{"compound": "orthorhombic CsCuS", "space_group": "No. 63", "method": "PBEsol", "V/N [Å^3/atom]": 36.1}
{"compound": "Tl2H2I3Br", "space_group": "Fmm2", "system": "+1% biaxial strain in the (001) plane", "method": "PET-MAD-S 1.6 (machine-learned potential)", "V/N [Å^3/atom]": 33.0}
{"compound": "AlSb", "space_group": "F-43m", "measured": "volume = 28.86 Å³/atom (diffraction)", "method": "PET-OMat-S+D3(BJ) (machine-learned potential)", "V/N [Å^3/atom]": 29.1}
{"compound": "trigonal As2BiLa3", "space_group": "No. 164", "method": "HISS", "V/N [Å^3/atom]": 31.8}